crystal & space group & system & method & remark & result & experimental value \\
\hline
Sc$_{6}$AlN$_{7}$ & I4/mmm & - & hybrid DFT (HSE06) & doubtful: it includes the strain energy of another functional's geometry & energy of formation -1.96 eV/atom & - \\
Cs$_{2}$AgCoCl$_{6}$ & P$\bar{3}$m1 & - & DFT (r2SCAN) & doubtful & mean electron mass 2.37 m_e & - \\
InNF & C2/m & - & sX-LDA & doubtful: it relaxed to a cell whose proportions differ from the given one's by over 8% & mean electron mass 0.52 m_e & - \\
Zr$_{3}$Pd & Pm$\bar{3}$n & - & DFT (PBEsol) & - & calculated band gap 0.00 eV & - \\
WMn2Ge & P4/mmm & +1.5% biaxial strain in the (001) plane & DFT (r2SCAN) & - & density of states within about 0.2 eV of the Fermi level 0.316 states/eV per atom; mean Fermi velocity 4.059 10⁵ m/s; energy relative to the unstrained cell 8.171 meV/atom; mean in-plane stress, positive in tension 6.994 GPa & - \\
BaPtBiO6 & P312 & - & SevenNet-0 (machine-learned potential) & - & lowest optical phonon at the zone centre (negative if imaginary) 83.23 cm⁻¹ & - \\
yttrium(III) iodide (YI$_{3}$) & - & sheet & EV93 & - & hole mass (harmonic mean over directions) 0.720 m_e & - \\
CsGeTaS$_{5}$ & P$\bar{1}$ & at p = 2 GPa & DFT (PBEsol) & - & hole mass (harmonic mean over directions) 0.556 m_e & - \\
C$_{18}$H$_{10}$Cl$_{2}$O$_{2}$S$_{2}$ & P$\bar{1}$ & +1.5% [100] uniaxial strain & rVV10 & - & energy relative to the unstrained cell 0.079 meV/atom; uniaxial stress, positive in tension 0.158 GPa & - \\
Ru2CoPt4Cu & P4/mmm & - & r²SCAN-L & doubtful: it includes the strain energy of another functional's geometry & energy of formation 0.08 eV/atom & - \\
Na2HgSnSSe3 & Cm & - & DFT (PBEsol) & - & mean distance from the Na site to its 4 nearest neighbours 2.944 Å & - \\
Pd$_{2}$NiPtGe$_{2}$ & P$\bar{4}$m2 & - & MACE-MPA-0 (machine-learned potential) & - & lowest optical phonon at the zone centre (negative if imaginary) 72.56 cm⁻¹ & - \\
Ti$_{2}$CrAg & P4/mmm & - & DFT (PBEsol) & - & density of states within about 0.2 eV of the Fermi level 0.914 states/eV per atom; mean Fermi velocity 3.042 10⁵ m/s; shear modulus (Hill average) 33.90 GPa; Young's modulus (Hill average) 94.12 GPa; elastic constant C11 232.7 GPa; elastic constant C12 95.49 GPa & - \\
Ga$_{5}$Al$_{3}$Se$_{5}$S$_{3}$ & P3m1 & at p = 3 GPa & rev-vdW-DF2 & - & mean electron mass 0.45 m_e & - \\
Cu$_{4}$Hg$_{2}$SiGeS$_{8}$ & Amm2 & - & SevenNet-l3i5 (machine-learned potential) & - & volume 20.1 Å³/atom & - \\
Bi$_{3}$SbTe$_{6}$ & R$\bar{3}$m & R$\bar{3}$m atomic arrangement with 0% mixed pairs & hybrid DFT (HSE06) & doubtful: it includes the strain energy of another functional's geometry & energy relative to the R3m order -0.067 meV/atom & - \\
Hf$_{3}$ZrRu$_{4}$ & C2/m & - & BEEF-vdW & doubtful: it includes the strain energy of another functional's geometry & energy of formation -0.78 eV/atom & - \\
cubic indium germanate & - & (111) plane strained biaxially by -1.5% & PET-OMAD-S (machine-learned potential) & - & volume 10.4 Å³/atom & unstrained In2Ge2O7 (C2/m): volume 12.54 Å³/atom (diffraction) \\
Mg$_{3}$Be$_{2}$Se$_{4}$Te & R3m & - & hybrid DFT (HSE06) & - & mean electron mass 0.21 m_e & - \\
RbGaHf$_{2}$O$_{6}$ & P4/mmm & - & DFT (PBEsol) & - & density 7.042 g/cm³; mean distance to the nearest neighbour 2.063 Å; lattice constant a 5.955 Å; lattice constant c 4.043 Å; mean distance from the Ga site to its 4 nearest neighbours 1.914 Å & - \\
Sr6ZnGa & Cmmm & - & DFT (r2SCAN) & - & volume 41.8 Å³/atom & - \\
Al5Zn & Pmma & - & r²SCAN+SOC & - & calculated band gap 0.00 eV & - \\
Mg$_{3}$Y$_{3}$RhAgCu & P$\bar{6}$ & - & PET-MAD-S 1.6 (machine-learned potential) & - & shear modulus (Hill average) 23.06 GPa; Young's modulus (Hill average) 61.02 GPa; elastic constant C11 80.62 GPa; elastic constant C12 36.91 GPa; elastic constant C13 52.15 GPa; elastic constant C33 75.62 GPa & - \\
HgMn6S7 & I-4m2 & - & MACE-MPA-0 (machine-learned potential) & - & bulk modulus 35 GPa & - \\